Relaxed structures from a DFT study of Sr on Cd's site in CdS (P63mc)

They can include metastable forms and reference structures, such as a clean host or a free molecule. Learned potentials proposed many of the starting structures, and made any amorphous part.

A periodic cell (Cd23S24Sr), relaxed in r2SCAN+rVV10:
48
Lattice="8.2872 0 -6.7361 -4.1436 7.1769 -6.7361 4.1436 7.1769 6.7361" pbc="T T T"
Cd 4.155 4.795 -10.103
Cd 2.062 8.371 -10.061
S 4.159 4.773 -7.57
S 2.102 8.344 -7.542
S 6.217 8.407 -7.544
Cd 2.085 5.958 -6.746
Cd 6.178 6.037 -6.71
Cd 0.063 9.552 -6.712
Cd 4.143 9.565 -6.745
Cd 6.165 13.09 -6.714
S 4.182 2.409 -4.244
S -2.091 5.998 -4.244
S 2.107 6 -4.217
S 6.226 5.988 -4.182
S 0.011 9.568 -4.183
S 4.152 9.575 -4.208
S 8.268 9.59 -4.214
S 6.22 13.165 -4.184
S 8.299 2.397 -4.024
Cd 4.154 4.782 -3.373
Cd 0.004 4.854 -3.436
Cd 2.095 8.387 -3.368
Cd 6.212 8.384 -3.37
Cd 4.154 11.954 -3.375
Cd 8.304 4.814 -3.329
Cd -2.044 8.359 -3.33
S 2.303 1.062 -0.932
S -0.014 5.055 -0.933
S 10.113 8.219 -0.936
S 4.115 4.755 -0.841
S 8.235 4.764 -0.808
S 6.138 8.344 -0.833
S 2.085 8.437 -0.832
S 4.186 11.915 -0.836
S -0.018 11.976 -0.837
Sr -0.016 2.387 -0.097
Cd 2.097 6.049 -0.036
Cd 6.171 5.96 -0.006
Cd 8.196 9.548 -0.036
Cd 0 9.587 -0.007
Cd 2.108 13.087 -0.037
Cd 4.139 9.57 0.072
S 2.08 5.958 2.493
S 6.218 5.953 2.522
S 4.152 9.577 2.617
Cd 2.03 8.344 3.302
Cd 6.283 8.353 3.3
Cd 4.143 4.787 3.366

A periodic cell (Cd23S24Sr, charge +2), relaxed in r2SCAN+rVV10:
48
Lattice="8.2872 0 -6.7361 -4.1436 7.1769 -6.7361 4.1436 7.1769 6.7361" pbc="T T T"
Cd 6.047 8.232 -9.906
S 2.355 8.327 -7.67
S 4.136 4.738 -7.563
S 6.289 8.243 -7.435
Cd 4.367 9.694 -6.8
Cd 2.081 6.006 -6.712
Cd 6.204 5.832 -6.619
Cd 0.855 9.861 -6.612
Cd 3.789 2.562 -6.484
Cd 8.303 9.448 -6.535
S -0.181 9.45 -4.361
S -2.16 5.971 -4.264
S 4.089 9.596 -4.266
S 2.03 5.953 -4.203
S 6.238 13.101 -4.25
S 6.134 5.933 -4.104
S 4.026 2.287 -4.028
S 8.243 2.425 -4.003
S 8.356 9.441 -4.027
Cd 6.201 1.118 -3.483
Cd 2.008 8.368 -3.506
Cd 4.122 11.991 -3.454
Cd -0.09 4.802 -3.389
Cd 6.143 8.37 -3.448
Cd -0.08 11.85 -3.384
Cd 8.277 11.881 -3.372
Cd 4.066 4.752 -3.329
Cd 8.217 4.827 -3.226
S 0.969 0.883 -1.048
S 2.094 8.629 -0.997
S -0.001 4.895 -0.891
S 11.322 8.34 -0.884
S 6.195 8.396 -0.889
S -0.168 11.712 -0.881
S 4.084 12.206 -0.922
S 3.954 4.763 -0.773
S 8.264 4.955 -0.728
Cd 4.171 9.784 -0.182
Cd 1.91 6.363 -0.123
Cd 6.081 6.046 -0.029
Cd 10.446 6.054 -0.037
Cd 1.842 12.957 -0.038
Sr 1.624 3.166 0.635
S 4.063 9.649 2.341
S 2.008 5.897 2.429
S 6.103 5.885 2.493
Cd 5.968 8.29 3.212
Cd 2.208 8.273 3.386

A periodic cell (Cd23S24Sr), relaxed in r2SCAN+rVV10:
48
Lattice="8.2872 0 -6.7361 -4.1436 7.1769 -6.7361 4.1436 7.1769 6.7361" pbc="T T T"
Cd 2.089 8.359 -10.104
S 4.151 4.761 -7.585
S 2.125 8.325 -7.581
S 6.222 8.386 -7.58
Cd 2.078 5.952 -6.758
Cd 6.172 6.023 -6.725
Cd 0.092 9.531 -6.726
Cd 4.156 9.532 -6.746
Cd 6.15 13.062 -6.726
S 4.198 2.395 -4.266
S -2.092 5.979 -4.243
S 2.111 5.99 -4.228
S 6.233 5.972 -4.199
S 0.023 9.543 -4.2
S 4.165 9.559 -4.216
S 8.266 9.57 -4.231
S 6.212 13.144 -4.2
S 8.308 2.372 -4.134
Cd 4.163 4.764 -3.392
Cd 8.317 4.761 -3.372
Cd 0.01 4.856 -3.429
Cd -2.052 8.353 -3.368
Cd 2.11 8.371 -3.364
Cd 6.217 8.359 -3.36
Cd 0.01 11.94 -3.386
Cd 4.152 11.935 -3.361
Cd 8.291 11.952 -3.382
S 2.364 1.007 -0.968
S 10.099 8.189 -0.957
S 4.12 4.731 -0.861
S -0.013 5.035 -0.926
S -0.025 11.949 -0.852
S 8.241 4.718 -0.85
S 6.141 8.32 -0.827
S 2.095 8.417 -0.828
S 4.183 11.884 -0.827
Sr 0.024 2.332 -0.225
Cd 2.108 6.025 -0.05
Cd 8.204 9.541 -0.059
Cd 6.189 5.922 -0.038
Cd -0.004 9.558 -0.024
Cd 2.091 13.047 -0.024
Cd 4.148 9.544 0.095
S 2.09 5.933 2.476
S 6.227 5.924 2.493
S 4.16 9.559 2.642
Cd 2.023 8.318 3.28
Cd 6.309 8.323 3.263

A periodic cell (Cd23S24Sr), relaxed in r2SCAN+rVV10:
48
Lattice="8.2872 0 -6.7361 -4.1436 7.1769 -6.7361 4.1436 7.1769 6.7361" pbc="T T T"
S 4.152 4.782 -7.578
S 2.132 8.356 -7.618
S 6.191 8.427 -7.618
Cd 2.084 5.996 -6.765
Cd 8.255 9.568 -6.766
Cd 6.156 6.075 -6.728
Cd 0.111 9.558 -6.726
Cd 4.141 9.562 -6.724
Cd 6.143 13.05 -6.728
S 8.298 2.398 -4.292
S 4.186 2.429 -4.236
S -2.106 5.999 -4.235
S 2.115 6.023 -4.23
S 6.229 6.009 -4.2
S 0.026 9.561 -4.198
S 4.152 9.578 -4.199
S 8.243 9.588 -4.231
S 6.204 13.156 -4.2
Cd 6.263 1.215 -3.417
Cd 4.164 4.805 -3.378
Cd 8.294 4.754 -3.417
Cd 0.01 4.907 -3.426
Cd 10.265 8.322 -3.431
Cd -2.091 8.401 -3.417
Cd 0.018 11.952 -3.375
Cd 8.281 11.967 -3.375
Cd 2.1 8.393 -3.329
Cd 6.203 8.387 -3.327
Cd 4.157 11.948 -3.329
S 2.373 1.021 -0.922
S 8.233 4.727 -0.882
S -0.011 5.128 -0.923
S 10.034 8.178 -0.934
S 4.129 4.762 -0.846
S 6.117 8.351 -0.794
S 2.096 8.45 -0.795
S 4.192 11.895 -0.795
S -0.019 11.967 -0.842
Sr -0.017 2.38 -0.419
Cd 6.211 5.946 -0.028
Cd 2.124 6.051 -0.019
Cd 8.18 9.573 -0.017
Cd 2.099 13.064 -0.018
Cd 4.135 9.568 0.167
S 2.092 5.945 2.499
S 6.236 5.938 2.508
S 4.151 9.576 2.734
Cd 6.327 8.322 3.311

A periodic cell (Cd47S48Sr), relaxed in r2SCAN+rVV10:
96
Lattice="0 0 13.4722 12.4308 7.1769 0 0 14.3539 0" pbc="T T T"
Cd 2.098 6.078 0.004
Cd 4.128 9.57 0.024
Cd 8.174 9.551 0.007
Cd 2.123 13.076 0.002
Cd 10.31 13.254 0.005
Cd 4.235 16.727 0.006
Cd 8.27 16.746 0.027
Cd 10.282 20.254 0.009
S 2.063 5.986 2.542
S 6.217 5.987 2.526
S 10.353 5.988 2.542
S 4.142 9.574 2.547
S 8.288 9.564 2.542
S 2.073 13.165 2.539
S 6.212 13.161 2.526
S 10.36 13.161 2.539
S 4.143 16.742 2.542
S 12.426 16.746 2.526
S 8.287 16.752 2.55
S 12.427 9.57 2.689
Cd 0 11.962 3.348
Cd 8.281 11.959 3.348
Cd -0.001 4.806 3.43
Cd 4.143 4.792 3.352
Cd 8.28 4.79 3.367
Cd 2.066 8.38 3.358
Cd 6.214 8.376 3.36
Cd 10.339 8.368 3.437
Cd 4.143 11.969 3.358
Cd 2.083 15.54 3.43
Cd 6.22 15.546 3.365
Cd 10.358 15.556 3.365
S 4.145 4.794 5.884
S 8.266 4.782 5.897
S 2.061 8.392 5.889
S 6.201 8.365 5.89
S 4.154 11.963 5.888
S 8.276 11.963 5.879
S 6.228 15.541 5.896
S 10.355 15.571 5.894
S 12.428 19.136 5.879
S 10.337 8.368 5.974
S 12.428 11.982 5.969
S 2.083 15.543 5.968
Cd 2.092 6.009 6.724
Cd 6.208 5.984 6.74
Cd 4.14 9.573 6.71
Cd 8.248 9.581 6.726
Cd 2.074 13.127 6.722
Cd 6.217 13.155 6.734
Cd 10.327 13.182 6.712
Cd 4.173 16.76 6.714
Cd 8.284 16.752 6.736
Cd 12.425 16.756 6.733
Cd 10.348 20.303 6.716
Cd 12.427 9.572 6.775
S 4.18 2.421 9.245
S 4.142 9.574 9.239
S 2.061 13.114 9.25
S 10.312 13.18 9.242
S 10.362 20.291 9.243
S 2.112 6.003 9.254
S 6.222 5.989 9.272
S 8.247 9.601 9.252
S 12.426 9.571 9.348
S 6.207 13.166 9.269
S 12.424 16.74 9.268
S 8.285 16.752 9.262
Cd 10.292 8.335 10.017
Cd 12.424 12.041 10.02
Cd 2.135 15.517 10.018
Cd 4.158 4.793 10.123
Cd 8.283 4.783 10.101
Cd 2.076 8.391 10.09
Cd 6.2 8.379 10.095
Cd 4.146 11.955 10.09
Cd 8.273 11.975 10.122
Cd 6.224 15.554 10.101
Cd 10.35 15.558 10.101
Cd 12.425 19.125 10.12
S 10.084 8.219 12.535
S 12.418 12.261 12.538
S 2.321 15.399 12.536
S 6.138 8.345 12.622
S 2.065 8.448 12.623
S 4.19 11.917 12.623
S 6.271 15.515 12.628
S 10.332 15.623 12.629
S 8.218 19.093 12.623
S 4.109 4.771 12.66
S 8.301 11.944 12.658
S 12.418 19.165 12.658
Sr 12.417 9.564 13.314
Cd 6.189 5.972 13.467
Cd 6.221 13.143 13.468
Cd 12.412 16.762 13.467

A periodic cell (Cd47S48Sr), relaxed in r2SCAN+rVV10:
96
Lattice="0 0 13.4722 12.4308 7.1769 0 0 14.3539 0" pbc="T T T"
Cd 2.097 6.065 0.004
Cd 4.13 9.557 0.029
Cd 8.179 9.556 0.008
Cd 2.12 13.068 0.007
Cd 10.309 13.238 0.014
Cd 4.236 16.727 0.014
Cd 8.279 16.736 0.028
Cd 10.28 20.253 0.015
S 2.066 5.983 2.543
S 6.219 5.984 2.526
S 10.353 5.987 2.547
S 0.001 9.567 2.528
S 8.291 9.563 2.543
S 2.075 13.162 2.542
S 6.212 13.153 2.527
S 10.362 13.155 2.548
S 4.145 16.739 2.549
S 0.003 2.388 2.626
S 4.144 9.567 2.552
S 8.289 16.746 2.553
Cd 0 11.959 3.35
Cd 0.003 4.783 3.408
Cd 4.147 4.79 3.351
Cd 8.281 4.786 3.37
Cd 2.067 8.372 3.37
Cd 6.221 8.372 3.363
Cd 10.359 8.378 3.416
Cd 4.144 11.962 3.363
Cd 8.281 11.956 3.356
Cd 2.074 15.547 3.418
Cd 6.221 15.539 3.367
Cd 10.364 15.55 3.367
S 0 4.783 5.948
S 4.147 4.794 5.883
S 8.269 4.783 5.9
S 2.066 8.386 5.9
S 6.207 8.367 5.894
S 4.153 11.961 5.894
S 8.276 11.964 5.886
S 6.226 15.537 5.897
S 10.361 15.565 5.897
S 12.428 19.136 5.881
S 2.071 1.198 5.957
S 10.358 8.38 5.954
Cd 2.084 5.996 6.716
Cd 6.208 5.985 6.739
Cd 4.144 9.572 6.719
Cd 8.263 9.577 6.717
Cd 2.075 13.135 6.71
Cd 6.215 13.152 6.741
Cd 10.341 13.17 6.702
Cd 8.285 16.747 6.73
Cd 4.168 16.757 6.701
Cd 12.429 16.756 6.735
Cd 10.351 20.317 6.702
Cd 0 2.395 6.809
S 4.184 2.424 9.232
S 2.11 6.001 9.245
S 4.146 9.575 9.246
S 8.249 9.601 9.244
S 2.064 13.113 9.239
S 10.317 13.177 9.233
S 10.36 20.294 9.232
S 6.22 5.992 9.271
S 6.202 13.162 9.273
S 12.429 16.745 9.27
S 8.285 16.751 9.258
S 0.002 2.393 9.379
Cd 10.287 8.333 10.016
Cd 12.426 12.049 10.028
Cd 2.152 15.51 10.012
Cd 4.157 4.794 10.116
Cd 8.283 4.784 10.097
Cd 2.081 8.389 10.087
Cd 6.205 8.382 10.098
Cd 4.139 11.955 10.1
Cd 8.274 11.976 10.114
Cd 6.222 15.553 10.099
Cd 10.353 15.558 10.094
Cd 12.425 19.133 10.114
S 10.075 8.211 12.53
S 12.417 12.249 12.543
S 2.351 15.377 12.525
S 6.145 8.342 12.624
S 2.067 8.435 12.621
S 4.186 11.908 12.625
S 6.27 15.514 12.627
S 10.342 15.607 12.626
S 8.221 19.09 12.626
S 4.11 4.764 12.653
S 8.295 11.944 12.652
S 12.415 19.165 12.653
Sr 0.001 2.361 13.252
Cd 6.19 5.967 13.466
Cd 6.211 13.139 13.468
Cd 12.418 16.761 13.467

A periodic cell (Cd23S24Sr), relaxed in r2SCAN+rVV10:
48
Lattice="8.2872 0 -6.7361 -4.1436 7.1769 -6.7361 4.1436 7.1769 6.7361" pbc="T T T"
Cd 6.188 8.373 -10.131
S 4.137 4.769 -7.572
S 2.118 8.343 -7.605
S 6.182 8.408 -7.6
Cd 2.065 5.978 -6.764
Cd 6.144 6.052 -6.711
Cd 0.093 9.54 -6.715
Cd 4.13 9.548 -6.718
Cd 8.245 9.554 -6.75
Cd 6.126 13.037 -6.709
S 4.168 2.416 -4.233
S 8.286 2.384 -4.246
S -2.12 5.981 -4.237
S 2.1 6.008 -4.23
S 6.211 5.993 -4.184
S 0.006 9.542 -4.188
S 4.135 9.562 -4.193
S 8.228 9.574 -4.218
S 6.185 13.142 -4.182
Cd 6.236 1.201 -3.401
Cd 8.278 4.749 -3.395
Cd 4.143 4.788 -3.369
Cd -0.004 4.887 -3.431
Cd 10.251 8.309 -3.42
Cd -0.009 11.932 -3.364
Cd 8.267 11.955 -3.369
Cd 2.081 8.375 -3.329
Cd 6.186 8.372 -3.323
Cd 4.133 11.935 -3.326
S 2.366 0.998 -0.935
S 8.215 4.718 -0.866
S -0.026 5.102 -0.924
S 10.034 8.172 -0.921
S 4.102 4.742 -0.838
S 6.096 8.33 -0.791
S 2.079 8.438 -0.796
S 4.179 11.869 -0.794
S -0.041 11.952 -0.832
Sr -0.001 2.367 -0.353
Cd 6.183 5.927 -0.02
Cd 2.104 6.043 -0.011
Cd 8.154 9.561 -0.018
Cd 2.087 13.039 -0.022
Cd 4.116 9.548 0.177
S 2.073 5.933 2.508
S 6.208 5.917 2.512
S 4.132 9.558 2.739
Cd 6.305 8.306 3.296

A periodic cell (Cd47S48Sr), relaxed in r2SCAN+rVV10:
96
Lattice="0 0 13.4722 12.4308 7.1769 0 0 14.3539 0" pbc="T T T"
Cd 2.102 6.069 0.035
Cd 4.132 9.561 0.041
Cd 8.181 9.553 0.035
Cd 2.122 13.071 0.036
Cd 10.309 13.243 0.037
Cd 4.232 16.735 0.036
Cd 8.274 16.743 0.04
Cd 10.292 20.255 0.035
S 6.21 5.983 2.523
S 0 9.565 2.524
S 6.207 13.159 2.523
S 2.061 5.983 2.562
S 10.349 5.986 2.568
S 4.14 9.567 2.558
S 8.283 9.561 2.564
S 12.429 9.57 2.584
S 2.074 13.161 2.563
S 10.362 13.158 2.568
S 4.137 16.74 2.566
S 8.285 16.746 2.564
Cd 2.052 1.206 3.413
Cd 4.148 4.79 3.355
Cd 8.272 4.789 3.373
Cd 2.062 8.377 3.375
Cd 6.209 8.362 3.376
Cd 10.373 8.384 3.414
Cd 12.429 11.942 3.413
Cd 4.149 11.964 3.373
Cd 8.272 11.967 3.357
Cd 6.214 15.542 3.372
Cd 10.365 15.555 3.372
Cd 12.427 19.127 3.356
S 2.051 1.203 5.95
S 4.144 4.79 5.888
S 8.26 4.782 5.904
S 2.056 8.387 5.906
S 6.197 8.356 5.907
S 4.152 11.959 5.905
S 8.268 11.967 5.89
S 6.219 15.537 5.904
S 10.356 15.566 5.904
S 12.421 19.125 5.889
S 10.365 8.382 5.952
S 12.424 11.948 5.951
Cd 4.156 2.399 6.702
Cd 2.08 5.994 6.715
Cd 4.135 9.568 6.732
Cd 8.26 9.575 6.713
Cd 2.066 13.136 6.711
Cd 10.335 13.171 6.703
Cd 8.279 16.746 6.737
Cd 10.346 20.315 6.701
Cd 6.199 5.974 6.766
Cd 12.426 9.571 6.85
Cd 6.213 13.154 6.764
Cd 12.421 16.752 6.764
S 4.179 2.423 9.241
S 2.115 5.999 9.246
S 8.245 9.601 9.244
S 2.06 13.107 9.244
S 10.311 13.177 9.241
S 10.359 20.283 9.24
S 6.217 5.984 9.296
S 4.14 9.568 9.262
S 6.203 13.165 9.296
S 8.283 16.746 9.268
S 12.426 16.736 9.295
S 12.428 9.568 9.429
Cd 10.267 8.319 10.037
Cd 12.426 12.063 10.039
Cd 2.159 15.498 10.036
Cd 4.151 4.788 10.139
Cd 2.08 8.374 10.109
Cd 6.206 8.383 10.109
Cd 4.135 11.951 10.11
Cd 8.274 11.972 10.137
Cd 10.345 15.548 10.111
Cd 6.215 15.563 10.109
Cd 8.287 19.129 10.109
Cd 12.423 19.126 10.137
S 2.357 15.378 12.548
S 10.076 8.21 12.552
S 2.076 8.433 12.637
S 6.142 8.351 12.638
S 4.182 11.908 12.639
S 12.421 12.29 12.551
S 6.265 15.527 12.638
S 10.335 15.609 12.64
S 8.23 19.093 12.638
S 4.11 4.769 12.672
S 8.301 11.945 12.671
S 12.421 19.162 12.671
Sr 0.007 2.393 13.216
Cd 6.194 5.973 13.463
Cd 6.214 13.146 13.463
Cd 12.421 16.754 13.464

A periodic cell (Cd23S24Sr), relaxed in HSE06:
48
Lattice="8.2872 0 -6.7361 -4.1436 7.1769 -6.7361 4.1436 7.1769 6.7361" pbc="T T T"
Cd 4.155 4.795 -10.103
Cd 2.062 8.371 -10.061
S 4.159 4.773 -7.57
S 2.102 8.344 -7.542
S 6.217 8.407 -7.544
Cd 2.085 5.958 -6.746
Cd 6.178 6.037 -6.71
Cd 0.063 9.552 -6.712
Cd 4.143 9.565 -6.745
Cd 6.165 13.09 -6.714
S 4.182 2.409 -4.244
S -2.091 5.998 -4.244
S 2.107 6 -4.217
S 6.226 5.988 -4.182
S 0.011 9.568 -4.183
S 4.152 9.575 -4.208
S 8.268 9.59 -4.214
S 6.22 13.165 -4.184
S 8.299 2.397 -4.024
Cd 4.154 4.782 -3.373
Cd 0.004 4.854 -3.436
Cd 2.095 8.387 -3.368
Cd 6.212 8.384 -3.37
Cd 4.154 11.954 -3.375
Cd 8.304 4.814 -3.329
Cd -2.044 8.359 -3.33
S 2.303 1.062 -0.932
S -0.014 5.055 -0.933
S 10.113 8.219 -0.936
S 4.115 4.755 -0.841
S 8.235 4.764 -0.808
S 6.138 8.344 -0.833
S 2.085 8.437 -0.832
S 4.186 11.915 -0.836
S -0.018 11.976 -0.837
Sr -0.016 2.387 -0.097
Cd 2.097 6.049 -0.036
Cd 6.171 5.96 -0.006
Cd 8.196 9.548 -0.036
Cd 0 9.587 -0.007
Cd 2.108 13.087 -0.037
Cd 4.139 9.57 0.072
S 2.08 5.958 2.493
S 6.218 5.953 2.522
S 4.152 9.577 2.617
Cd 2.03 8.344 3.302
Cd 6.283 8.353 3.3
Cd 4.143 4.787 3.366

A periodic cell (Cd23S24Sr), relaxed in DD-RSH-CAM with forces of up to 0.13 eV/Å left:
48
Lattice="8.2872 0 -6.7361 -4.1436 7.1769 -6.7361 4.1436 7.1769 6.7361" pbc="T T T"
Cd 4.154 4.797 -10.104
Cd 2.067 8.376 -10.068
S 4.164 4.771 -7.571
S 2.099 8.344 -7.546
S 6.217 8.406 -7.547
Cd 2.089 5.96 -6.747
Cd 6.181 6.036 -6.71
Cd 0.059 9.552 -6.71
Cd 4.141 9.564 -6.745
Cd 6.166 13.095 -6.711
S 4.181 2.409 -4.246
S -2.092 6.001 -4.245
S 2.107 6 -4.216
S 6.229 5.985 -4.182
S 0.007 9.566 -4.182
S 4.153 9.575 -4.208
S 8.268 9.591 -4.214
S 6.219 13.168 -4.183
S 8.297 2.397 -4.064
Cd 4.156 4.781 -3.372
Cd 0.003 4.855 -3.432
Cd 10.315 8.34 -3.436
Cd 2.093 8.386 -3.365
Cd 6.212 8.382 -3.365
Cd 4.152 11.955 -3.368
Cd 8.303 4.806 -3.333
Cd -2.052 8.362 -3.335
S 2.279 1.078 -0.923
S -0.016 5.025 -0.923
S 10.136 8.231 -0.931
S 4.115 4.754 -0.839
S 8.24 4.764 -0.81
S 6.139 8.347 -0.827
S 2.085 8.434 -0.826
S 4.185 11.914 -0.829
S -0.017 11.981 -0.835
Sr -0.014 2.385 -0.114
Cd 2.093 6.042 -0.038
Cd 6.177 5.959 -0.009
Cd 8.204 9.549 -0.038
Cd -0.003 9.589 -0.009
Cd 2.107 13.095 -0.039
Cd 4.138 9.569 0.081
S 2.079 5.954 2.491
S 6.217 5.955 2.522
S 4.152 9.575 2.63
Cd 6.284 8.352 3.304
Cd 4.142 4.786 3.367
